{"compound": "C9H11NO3", "space_group": "P1, #1", "system": "at 2 GPa", "method": "DFT (LDA)", "calculated lowest direct bandgap [eV]": 3.021}
{"compound": "NaHg2AlS4", "space_group": "I-42m", "method": "DFT-HSE06", "calculated lowest direct bandgap [eV]": 2.080}
{"compound": "tetragonal BiOBr", "space_group": "P4/nmm, #129", "method": "MN15", "calculated lowest direct bandgap [eV]": 4.871, "median photon energy hν for optical transitions [eV]": 8.187, "experiment": "smallest direct gap = 3.0 eV (293 K, optical absorption)"}
{"compound": "PtSn2HfS8", "space_group": "P3m1, #156", "system": "(0001) plane strained biaxially by +2.4%", "method": "B1WC", "calculated lowest direct bandgap [eV]": 2.253, "median photon energy hν for optical transitions [eV]": 5.444}
{"compound": "ZnCuAs", "space_group": "P63mc, #186", "system": "(11-20) plane strained biaxially by -1.5%", "method": "DFT-HSE06", "remark": "doubtful", "calculated lowest direct bandgap [eV]": 0.319}
{"compound": "Ti2SnSrO6", "space_group": "R3, #146", "method": "DFT-HSE06", "calculated lowest direct bandgap [eV]": 3.437, "hole effective mass (harmonic mean over directions) [m_e]": 0.863}
{"compound": "Sn2Li2Se3", "space_group": "C2/m, #12", "method": "DFT-HSE06", "calculated lowest direct bandgap [eV]": 0.856}
{"compound": "β-tridymite SiO2", "space_group": "P63/mmc", "system": "+2.4% shear strain between [1-100] and [0001]", "method": "DFT-HSE06", "calculated lowest direct bandgap [eV]": 7.180, "E(ε) − E(0) [meV per atom]": 1.499, "shear stress component [GPa]": 1.183, "experiment": "unstrained SiO2 (P42/mnm): optical gap = 8.75 eV (single crystal, 290 K, optical absorption threshold)"}
{"compound": "KMgBiI6", "space_group": "P312", "system": "at 3 GPa", "method": "SCAN0", "calculated lowest direct bandgap [eV]": 4.260}
{"compound": "Ga3Al2N3As2", "space_group": "C2, #5", "system": "(001) plane strained biaxially by +1.5%", "method": "DFT-PBEsol", "calculated lowest direct bandgap [eV]": 0.993}
{"compound": "C6H14S5", "space_group": "C2", "system": "at 3 GPa", "method": "HSE12s", "calculated lowest direct bandgap [eV]": 5.008}
{"compound": "C6H6N4O2", "space_group": "P-1, #2", "system": "(001) plane strained biaxially by +1.5%", "method": "rVV10", "calculated lowest direct bandgap [eV]": 2.431}
{"compound": "rorisite (CaFCl)", "space_group": "P4/nmm, #129", "system": "(001) plane strained biaxially by +2.4%", "method": "DD-r2SCANH", "calculated lowest direct bandgap [eV]": 9.240}
{"compound": "Zr3CaSr2O9", "space_group": "Pm, #6", "method": "DFT-HSE06", "calculated lowest direct bandgap [eV]": 5.470}
{"compound": "Lu2C2N4O", "space_group": "C2/c, #15", "system": "(001) in-plane biaxial strain of -1.5%, no out-of-plane cell relaxation", "method": "DFT-HSE06", "calculated lowest direct bandgap [eV]": 5.133, "E(ε) − E(0) [meV per atom]": 5.205, "direction-averaged in-plane stress σ_ip (positive for tension) [GPa]": -4.576}
{"compound": "vacancy-ordered double perovskite Cs2TeBr6", "method": "DFT-HSE06", "calculated lowest direct bandgap [eV]": 2.880}
{"compound": "CrO2Cl2", "space_group": "P21", "system": "at 0.5 GPa", "method": "LC-ωPBE", "calculated lowest direct bandgap [eV]": 8.996}
{"compound": "C6H10S6", "space_group": "C2, #5", "system": "at 6 GPa", "method": "r2SCAN+D3(BJ)", "calculated lowest direct bandgap [eV]": 1.520}
{"compound": "Mg7S5SeTe", "space_group": "R3m, #160", "method": "DFT-r2SCAN", "calculated lowest direct bandgap [eV]": 1.954}
{"compound": "Ga5In2P7", "space_group": "R3m, #160", "system": "+1.5% axial strain in the [0001] direction", "method": "DFT-PBEsol", "calculated lowest direct bandgap [eV]": 0.798}
{"compound": "HgBa2As2", "space_group": "Cmc21, #36", "system": "(001) in-plane biaxial strain of -2.4%, no out-of-plane cell relaxation", "method": "GW (G0W0@r2SCAN)", "calculated lowest direct bandgap [eV]": 0.602}
{"compound": "ThK4S4", "space_group": "C2/m, #12", "method": "mBEEF", "calculated lowest direct bandgap [eV]": 2.317}
{"compound": "BaCrO4", "space_group": "I41/a", "system": "-1% uniaxial strain along [100]", "method": "DFT-HSE06", "calculated lowest direct bandgap [eV]": 3.960, "experiment": "unstrained BaCrO4 (Pnma): optical gap = 2.63 eV (at an unstated temperature)"}
{"compound": "Sn3Cd3S4Se2", "space_group": "C2/m, #12", "system": "lattice parameters set to Pb3Sn3S4Se2 values", "method": "DFT-HSE06", "calculated lowest direct bandgap [eV]": 1.080}